Computed values

Crystal	Space group	Case	Method	Result	measured
Au3Ag2Sn	No. 12	biaxially strained by +1.2% in the (001) plane	DFT-PBEsol	a 9.103 Å; cell length b 4.931 Å; c-axis length 5.712 Å; density ρ 14.13 g/cm^3; mean nearest-neighbor separation 2.824 Å; minimum first-shell distance around Au 2.808 Å	-
Ba2SrTi3O9	P4mm	+0.8% biaxial strain in the (001) plane	DFT (LDA)	a 3.943 Å; c-axis length 11.69 Å; density ρ 5.937 g/cm^3; mean nearest-neighbor separation 2.106 Å; minimum first-shell distance around O 1.876 Å; maximum first-shell O–neighbour separation r_max 2.010 Å	-
PbRuO3	Pm-3m	at 2.5 GPa	DFT-PBE	a 3.964 Å; density ρ 9.499 g/cm^3; mean nearest-neighbor separation 2.146 Å; minimum first-shell distance around Ru 1.982 Å; maximum first-shell Ru–neighbour separation r_max 1.982 Å; volumetric change -1.502 %	-
Hf2WMo3N6	No. 156	biaxially strained by -1.5% in the (0001) plane	DFT (r2SCAN)	a 2.869 Å; c-axis length 17.42 Å; density ρ 12.20 g/cm^3; mean nearest-neighbor separation 2.187 Å; minimum first-shell distance around W 2.181 Å; maximum first-shell W–neighbour separation r_max 2.183 Å	-
HgZnS2	P3m1	-	DFT (LDA)	a 3.911 Å; c-axis length 26.07 Å; density ρ 6.348 g/cm^3; mean nearest-neighbor separation 2.361 Å; minimum first-shell distance around Hg 2.470 Å; maximum first-shell Hg–neighbour separation r_max 2.501 Å	-
W2MoCrC4	No. 25	Pmm2 ordering, 44% unlike pairs	DFT (r2SCAN)	a 2.881 Å; cell length b 5.568 Å; c-axis length 4.964 Å; density ρ 11.75 g/cm^3; mean nearest-neighbor separation 2.144 Å	-
Ba5Eu2Pd13	No. 164	-	PBE+U	a 5.639 Å; c-axis length 16.36 Å	-
PbMgS2	R3m	-	rev-vdW-DF2	a 4.088 Å; c-axis length 23.34 Å; density ρ 4.360 g/cm^3; mean nearest-neighbor separation 2.549 Å; minimum first-shell distance around Pb 2.759 Å; maximum first-shell Pb–neighbour separation r_max 2.759 Å	-
Cr3SiO8	No. 47	-	DFT-PBE	a 2.850 Å; cell length b 6.232 Å; c-axis length 6.265 Å; density ρ 4.657 g/cm^3; mean nearest-neighbor separation 1.864 Å; minimum first-shell distance around O 1.833 Å	-
LaAu	No. 63	biaxially strained by +0.5% in the (001) plane	DFT (r2SCAN)	a 4.007 Å; cell length b 11.60 Å; c-axis length 4.791 Å; density ρ 10.02 g/cm^3; mean nearest-neighbor separation 3.153 Å; minimum first-shell distance around La 3.171 Å	LaAu (Cmcm): a = 3.95, b = 11.2, c = 4.78 Å (on the paper's own axes)
stannite Cu2ZnGeSe4	No. 121	-	DFT-PBE	a 5.660 Å; c-axis length 11.31 Å; density ρ 5.325 g/cm^3; mean nearest-neighbor separation 2.434 Å; minimum first-shell distance around Zn 2.511 Å; maximum first-shell Zn–neighbour separation r_max 2.511 Å	a = 5.606 Å (reported as stannite, Cu/Zn disorder likely, X-ray diffraction), density 5.52 g/cm³ (stannite, X-ray)
Hf2ZrTi2S10	-	sheet, in-plane uniaxial ε = +1%, ⊥ shortest lattice translation	DFT-PBEsol	a 6.080 Å; cell length b 17.75 Å; mean nearest-neighbor separation 2.453 Å; distance between the outermost atomic planes 2.878 Å; minimum first-shell distance around S 2.431 Å; maximum first-shell S–neighbour separation r_max 2.546 Å	-
Ba2LaNbO6	No. 12	biaxially strained by -1% in the (001) plane	DFT-PBEsol	a 10.35 Å; cell length b 5.987 Å; c-axis length 6.159 Å; density ρ 6.357 g/cm^3; mean nearest-neighbor separation 2.171 Å; minimum first-shell distance around O 1.993 Å	-
InTe	No. 140	-	DFT-PBEsol	a 8.311 Å; c-axis length 7.067 Å; density ρ 6.598 g/cm^3; mean nearest-neighbor separation 3.001 Å; closest interatomic contact involving indium 2.833 Å	a = 8.444, c = 7.136 Å (B37), density 6.29 g/cm³ (298 K)
Na6MnAs4	No. 186	-	DFT-PBE	a 9.413 Å; c-axis length 7.146 Å	-
Fe2Co2PtNi	No. 38	-	DFT-PBE	a 2.887 Å; cell length b 5.652 Å; c-axis length 17.89 Å; density ρ 11.00 g/cm^3; mean nearest-neighbor separation 2.455 Å; minimum first-shell distance around Pt 2.653 Å	-
Ge3Si	P3m1	+1.2% biaxial strain in the (0001) plane	DFT-PBEsol	a 4.008 Å; c-axis length 12.99 Å; density ρ 4.519 g/cm^3; mean nearest-neighbor separation 2.438 Å; minimum first-shell distance around Si 2.419 Å; maximum first-shell Si–neighbour separation r_max 2.441 Å	-
HfMoN2	P-3m1	-	DFT-PBE	a 2.962 Å; c-axis length 5.795 Å; density ρ 11.41 g/cm^3; mean nearest-neighbor separation 2.231 Å; minimum first-shell distance around N 2.221 Å; maximum first-shell N–neighbour separation r_max 2.262 Å	-
InGa3O6	No. 8	-1% strain applied along the [100] axis	DFT-PBE	a 12.68 Å; cell length b 3.187 Å; c-axis length 6.027 Å; density ρ 5.875 g/cm^3; mean nearest-neighbor separation 1.910 Å; minimum first-shell distance around O 1.844 Å	-
Cd2Zn8S8TeSe	No. 6	-1.5% strain applied along the [100] axis	DFT-PBEsol	a 6.673 Å; cell length b 3.949 Å; c-axis length 16.33 Å; density ρ 4.719 g/cm^3; mean nearest-neighbor separation 2.353 Å; minimum first-shell distance around S 2.294 Å	-
InGaAlSb3	No. 156	biaxially strained by +1.5% in the (0001) plane	DFT-PBE	a 4.570 Å; c-axis length 10.93 Å; density ρ 4.843 g/cm^3; mean nearest-neighbor separation 2.730 Å; minimum first-shell distance around Al 2.701 Å; maximum first-shell Al–neighbour separation r_max 2.762 Å	-
LiV2O4	No. 11	-3% strain applied along the [001] axis	DFT-PBE	a 5.054 Å; cell length b 5.809 Å; c-axis length 5.136 Å; density ρ 3.808 g/cm^3; mean nearest-neighbor separation 1.917 Å; minimum first-shell distance around O 1.854 Å	-
Ta4Ru2N3	No. 12	biaxially strained by +0.75% in the (001) plane	DFT (r2SCAN)	a 5.227 Å; cell length b 9.260 Å; c-axis length 4.781 Å; density ρ 13.89 g/cm^3; mean nearest-neighbor separation 2.117 Å; minimum first-shell distance around Ru 2.180 Å	-
WMoN2	No. 25	-0.75% strain applied along the [010] axis	DFT (r2SCAN)	a 2.866 Å; cell length b 2.852 Å; c-axis length 4.976 Å; density ρ 12.57 g/cm^3; mean nearest-neighbor separation 2.167 Å; minimum first-shell distance around W 2.150 Å	-
Nb3Mo3PtAl	No. 146	-2% strain applied along the [0001] axis	DFT-PBE	a 7.257 Å; c-axis length 8.602 Å; density ρ 10.01 g/cm^3; mean nearest-neighbor separation 2.592 Å; minimum first-shell distance around Mo 2.519 Å; maximum first-shell Mo–neighbour separation r_max 3.154 Å	-
La2TiRuO6	No. 123	at 6 GPa	DFT (r2SCAN)	a 3.939 Å; c-axis length 7.714 Å; density ρ 7.252 g/cm^3; mean nearest-neighbor separation 2.083 Å; minimum first-shell distance around Ti 1.874 Å; maximum first-shell Ti–neighbour separation r_max 1.970 Å	-
PtNi5Al2	R-3m	-	DFT-PBE	a 4.080 Å; c-axis length 20.17 Å; density ρ 9.294 g/cm^3; mean nearest-neighbor separation 2.439 Å; minimum first-shell distance around Ni 2.380 Å; maximum first-shell Ni–neighbour separation r_max 3.066 Å	-
Hf3CN2	P21/m	+2% biaxial strain in the (001) plane	DFT (r2SCAN)	a 5.695 Å; cell length b 3.286 Å; c-axis length 7.787 Å; density ρ 13.12 g/cm^3; mean nearest-neighbor separation 2.271 Å; minimum first-shell distance around C 2.252 Å	-
H4ScNF4	No. 140	at 4 GPa	r2SCAN+D3(BJ)	a 5.345 Å; c-axis length 12.88 Å; density ρ 2.509 g/cm^3; mean nearest-neighbor separation 1.500 Å; minimum first-shell distance around Sc 1.966 Å; maximum first-shell Sc–neighbour separation r_max 1.996 Å	-
CrBr3	No. 148	biaxially strained by -1% in the (0001) plane	rev-vdW-DF2	a 6.258 Å; c-axis length 18.31 Å; density ρ 4.680 g/cm^3; mean nearest-neighbor separation 2.496 Å; minimum first-shell distance around Cr 2.496 Å; maximum first-shell Cr–neighbour separation r_max 2.498 Å	unstrained CrBr3 (R-3): density 4.68 g/cm³; unstrained CrBr3 (hR8, R-3): a = 6.26 Å
MoReTe4	-	sheet, uniaxially strained by +1.6% along a shortest lattice vector	DFT-PBEsol	a 3.402 Å; cell length b 6.128 Å; mean nearest-neighbor separation 2.678 Å; distance between the outermost atomic planes 3.999 Å; minimum first-shell distance around Mo 2.719 Å; maximum first-shell Mo–neighbour separation r_max 2.961 Å	-
Li2TaNbO6	No. 146	-	DFT-PBE	a 5.250 Å; c-axis length 14.45 Å; density ρ 5.541 g/cm^3; mean nearest-neighbor separation 1.960 Å; minimum first-shell distance around Li 2.139 Å; maximum first-shell Li–neighbour separation r_max 2.337 Å	-